- NaLiZnGeSe4 (Pc): DD-r2SCANH calculated energy band gap 3.38 eV
- In4AlPSb4 (R3m): LAK calculated energy band gap 0.00 eV
- Sc3NiGa2Al3 (P-62m): PET-OMat-S (machine-learned potential) (remark: without LO-TO splitting) highest optical phonon frequency at Γ 354 1/cm
- In5PAsSb3 (Imm2): DFT-PBEsol compression modulus 49 GPa
- NaBrF2 (P6_3/mmc), -0.5% uniaxial deformation along [0001]: rSCAN energy difference ΔE with respect to the unstrained lattice 0.137 meV per atom, axial stress under uniaxial loading (tensile positive) -0.270 GPa
- CaCoAlSi2 (I-4m2): hybrid DFT (HSE06) compression modulus 107 GPa
- CaPtGe (Imm2): DFT (r2SCAN) softest optical mode frequency at q = 0 (negative if unstable) 75.80 1/cm
- chalcopyrite MgSiP2 (I-42d), +3% uniaxial strain along [100]: DFT (r2SCAN) average volume per atom 20.9 Å³/atom; vs measured: unstrained MgSiP2 (I-42d): volume 20.65 Å³/atom (diffraction)
- t-zirconium(IV) oxide, under 20 GPa pressure: DFT-PBEsol average volume per atom 10.2 Å³/atom; vs measured: ZrO2 (P42/nmc) at ambient pressure: volume 11.16 Å³/atom (diffraction)
- NaTiPoTe (R-3m): DFT-PBEsol N(E) within ~0.2 eV of E_F 0.548 states/eV per atom, spin polarization ratio near the Fermi energy 39.52 %, maximum spin magnetic moment on a single atom 0.753 Bohr magnetons
- IrNiSi4 (R-3m): DFT (r2SCAN) average volume per atom 14.2 Å³/atom
- SrGa2Se2Te2 (Cccm): DFT (r2SCAN) softest optical mode frequency at q = 0 (negative if unstable) 35.21 1/cm, average lattice thermal conductivity at room temperature 1.338 W/m·K, directionally averaged lattice thermal conductivity at room temperature without isotope scattering 1.356 W/m·K
- TiNiCuZn (F-43m): DFT (r2SCAN) cell length a 5.875 Å, density 7.713 g/cm^3, mean nearest-neighbor separation 2.544 Å
- sudovikovite (platinum(IV) selenide), +0.75% shear, axes [11-20] and [0001]: OFR2 N(E) within ~0.2 eV of E_F 0.172 states/eV per atom, ⟨v_F⟩ 3.390 10⁵ m/s
- sodium cadmium orthophosphate (I-4), -1.5% (100) biaxial strain: DD-RSH-CAM calculated lowest direct band-gap energy E_dir 8.428 eV
- PbGe3Si2N8 (R-3m): DFT-PBEsol average volume per atom 10.2 Å³/atom